Calculated properties

crystal	symmetry	system	theory	remark	result	observed
Ba2TiZrO6	P4/mmm	-	PBEsol	-	atomic volume 13.6 A^3/atom	-
(100) orthorhombic K₂PdAs₂ surface	No. 63	13.2 Å thick layer	RPBE	-	CBM depth below vacuum 2.23 eV	-
monoclinic ordered Zr₀.₅Ti₀.₅Si	No. 11	-	PBEsol	-	near-Fermi-level density of states (DOS, window half-width ≈ 0.4 eV) 0.370 states/eV per atom	-
cubic AuSn₂	No. 225	-	r2SCAN+SOC	-	near-Fermi-level density of states (DOS, window half-width ≈ 0.2 eV) 0.476 states/eV per atom; Fermi velocity averaged over the Fermi surface 9.758 10⁵ m/s	-
MnB (manganese monoboride)	-	thin film exposing the (001) face, ca. 8 Å thick, outermost manganese exchanged for iron	revPBE	-	near-Fermi-level density of states (DOS, window half-width ≈ 0.2 eV) 0.620 states/eV per atom; spin polarization around the Fermi energy 6.19 %; maximum local spin moment 2.281 Bohr magnetons	-
rhombohedral ordered MnS₀.₅Se₀.₅	No. 166	I-for-Se substitution, substitution level 1/7	r2SCAN	doubtful	net spin magnetic moment per cell 0.007 Bohr magnetons; maximum local spin moment 4.245 Bohr magnetons	-
(101̄0) hcp aluminum surface	-	7.4 Å thick layer	r2SCAN	-	work function φ 4.28 eV	Al (α-Al, fcc, Fm-3m): work function = 4.28 eV
(110) cubic GeNiSi surface	No. 216	9.9 Å thick layer	PBE	-	work function φ 4.69 eV	-
tetragonal Sr₄BiSb	No. 107	-	LDA	-	atomic volume 35.6 A^3/atom	-
K2MgMnF6	C2/m	-	HSE03	-	calculated band-gap energy 5.06 eV	-
tetragonal Co₃NiSi₈	No. 139	neutral vacancy on the Co sublattice (site 2 of 2), 24-atom cell, μi = μi(pure element)	PBE	doubtful: it includes the strain energy of another functional's geometry	formation energy E_f 2.25 eV	-
zincblende Si₀.₅Ge₀.₅	-	neutral Ge self-interstitial, 54-atom supercell, Ge-rich conditions	PBE	-	formation energy E_f 3.29 eV	-
triclinic CSi₇	No. 1	neutral antisite C on the Si sublattice (site 7 of 7), C-rich, biaxial ε∥ = -0.75% in (001) (ordered-cell indices), 32 atoms per supercell	PBEsol	-	formation energy E_f 1.55 eV	-
orthorhombic W₂MoGe₂Si₄	No. 42	neutral antisite Ge on the Si sublattice (next to 4 Ge, 1 Mo, 1 Si and 4 W), 27-atom supercell	LDA	-	near-Fermi-level density of states (DOS, window half-width ≈ 0.4 eV) 0.174 states/eV per atom	-
LaFe2AsN	Cmcm	(100) surface, 7.7 Å film	PBEsol	doubtful	work function φ 3.73 eV	-
Si₂C₃	-	thin film exposing the (001) face, ca. 8 Å thick, outermost silicon exchanged for germanium	PBEsol	-	average nearest-neighbor distance ⟨dNN⟩ 1.660 Å; thickness t measured between outermost atomic centres 8.704 Å; nearest-neighbour separation between a substitutional atom and the host film 2.234 Å	-
HfSnS4	P2/m	sheet, 2 layers	r2SCAN+D3(BJ)	-	CBM depth below vacuum 6.27 eV	-
monoclinic ordered Ge₀.₅Si₂.₅N₄	No. 6	neutral N self-interstitial, 28-atom supercell	PBE0@PBE	-	calculated energy gap between occupied and unoccupied states 2.926 eV; net spin magnetic moment per cell 1 Bohr magnetons; maximum local spin moment 0.182 Bohr magnetons	-
monoclinic Ta₅MoC₆	No. 12	-	PET-OMat-S (machine-learned potential)	-	wavenumber of the lowest-lying optical phonon at the Brillouin zone centre (negative if imaginary) -56.88 cm⁻¹	-
InSb	Pmmn	(010) surface, 12.2 Å film	optB86b-vdW	doubtful: it includes the strain energy of another functional's geometry	γ_surf 0.46 J m-2	-
monoclinic gallium telluride	No. 12	-	MACE-MPA-0+D3(BJ) (machine-learned potential)	-	atomic volume 29.3 A^3/atom	volume = 29.94 Å³/atom (diffraction)
YScSiO5	C2	F substituting for O (site 3 of 10), 1 in 20	PBEsol	-	ΔE_sub 2.17 eV	-
CsKSnCl6	F-43m	(110) surface, 11.2 Å film	PBE	-	calculated band-gap energy 2.57 eV	-
Ni (nickel)	-	-	PBEsol	-	unit cell dimension a 3.462 Å; mass density 9.399 g/cm^3; average nearest-neighbor distance ⟨dNN⟩ 2.448 Å; average distance d_avg from Ni to the 12 nearest atoms 2.448 Å	a = 3.52 Å (fcc, 298 K), density = 8.9 g/cm³ (cubic, 293 K)